MgVO3 (P-1) by DFT-HSE06 → largest unsigned sphere-projected magnetic moment among vanadium sites 0.75 μB
Ba2CaAsO6 (Fm-3m) by DFT-HSE06 → largest unsigned sphere-projected magnetic moment among oxygen sites 0.17 μB
cubic Cs2 Np1 O6 Sr1 (Fm-3m, no. 225) by DFT-HSE06 → largest unsigned sphere-projected magnetic moment among oxygen sites 0.17 μB
tetragonal Mn1 O4 V2 (I4$_{1}$/a, no. 88) by DFT-HSE06 → largest unsigned sphere-projected magnetic moment among manganese sites 4.04 μB, largest unsigned sphere-projected magnetic moment among vanadium sites 1.52 μB [experiment: ordered moment 0.95 μB (tetragonal distorted spinel, single crystal, for V, single-crystal neutron diffraction); Mn1 O4 V2 (Fd-3m): ordered moment 4.2 μB (for Mn, roughly, at 5 K, by neutron diffraction, on a powder)]
Rb2NiBr2Cl2 (Cmmm) by DFT-HSE06 → largest unsigned sphere-projected magnetic moment among nickel sites 1.66 μB
Cu2InF8 (I422) by DFT-HSE06 → largest unsigned sphere-projected magnetic moment among copper sites 0.82 μB
monoclinic Ir2 O12 Sr6 Zn1 (C2/m, no. 12) by DFT-HSE06 → largest unsigned sphere-projected magnetic moment among iridium sites 0.88 μB, largest unsigned sphere-projected magnetic moment among oxygen sites 0.26 μB
BaPdSbO6 (P312) by DFT-HSE06 → largest unsigned sphere-projected magnetic moment among palladium sites 0.29 μB, largest unsigned sphere-projected magnetic moment among oxygen sites 0.23 μB
trigonal Ac1 Mn2 O6 (P-31m, no. 162) by DFT-HSE06 → largest unsigned sphere-projected magnetic moment among manganese sites 2.63 μB, largest unsigned sphere-projected magnetic moment among oxygen sites 0.41 μB
cubic Ba$_{2}$MnCmO$_{6}$ (Fm-3m, no. 225) by DFT-HSE06 → maximum magnitude of the sphere-integrated Cm moment 5.83 μB, largest unsigned sphere-projected magnetic moment among manganese sites 2.90 μB
tetragonal Cu2 Fe1 O4 (I4$_{1}$/amd, no. 141) by DFT-HSE06 → largest unsigned sphere-projected magnetic moment among iron sites 3.95 μB, largest unsigned sphere-projected magnetic moment among copper sites 0.69 μB, largest unsigned sphere-projected magnetic moment among oxygen sites 0.10 μB
trigonal As1 Mg1 Mn1 O6 (P-31c, no. 163) by DFT-HSE06 → largest unsigned sphere-projected magnetic moment among manganese sites 2.69 μB, largest unsigned sphere-projected magnetic moment among oxygen sites 0.36 μB
rhombohedral O6 Sb1 Sr3 (R-3, no. 148) by DFT-HSE06 → largest unsigned sphere-projected magnetic moment among oxygen sites 0.26 μB
cubic Ba2 Fe1 O6 Rh1 (Fm-3m, no. 225) by DFT-HSE06 → largest unsigned sphere-projected magnetic moment among iron sites 4.11 μB, largest unsigned sphere-projected magnetic moment among rhodium sites 1.15 μB, largest unsigned sphere-projected magnetic moment among oxygen sites 0.24 μB
orthorhombic Cu3 F8 Sn1 (C222, no. 21) by DFT-HSE06 → largest unsigned sphere-projected magnetic moment among copper sites 0.57 μB
SrRhIrO6 (P312) by DFT-HSE06 → largest unsigned sphere-projected magnetic moment among iridium sites 1.06 μB, largest unsigned sphere-projected magnetic moment among rhodium sites 0.57 μB, largest unsigned sphere-projected magnetic moment among oxygen sites 0.31 μB
orthorhombic Ga2 Mn1 O8 Sb1 (Cmmm, no. 65) by DFT-HSE06 → largest unsigned sphere-projected magnetic moment among manganese sites 2.71 μB, largest unsigned sphere-projected magnetic moment among oxygen sites 0.71 μB
monoclinic K1 Na1 O3 Rh1 (C2/m, no. 12) by DFT-HSE06 → largest unsigned sphere-projected magnetic moment among rhodium sites 0.58 μB, largest unsigned sphere-projected magnetic moment among oxygen sites 0.12 μB
orthorhombic Cr2 O8 Ta1 Zr1 (Cmmm, no. 65) by DFT-HSE06 → largest unsigned sphere-projected magnetic moment among chromium sites 2.51 μB, largest unsigned sphere-projected magnetic moment among oxygen sites 0.17 μB
Sr2NiO4 (Fd-3m) by DFT-HSE06 → largest unsigned sphere-projected magnetic moment among nickel sites 2.17 μB, largest unsigned sphere-projected magnetic moment among oxygen sites 0.41 μB
Ba3Rh2ZrO9 (P63/mmc) by DFT-HSE06 → largest unsigned sphere-projected magnetic moment among rhodium sites 0.64 μB, largest unsigned sphere-projected magnetic moment among oxygen sites 0.11 μB
trigonal Cl6 K2 Li1 Mn1 (P-3m1, no. 164) by DFT-HSE06 → largest unsigned sphere-projected magnetic moment among manganese sites 3.93 μB
SrAgF6 (R-3m) by DFT-HSE06 → largest unsigned sphere-projected magnetic moment among silver sites 0.45 μB
rhombohedral Ba2 Cu3 F12 Rh1 (R-3m, no. 166) by DFT-HSE06 → largest unsigned sphere-projected magnetic moment among copper sites 0.65 μB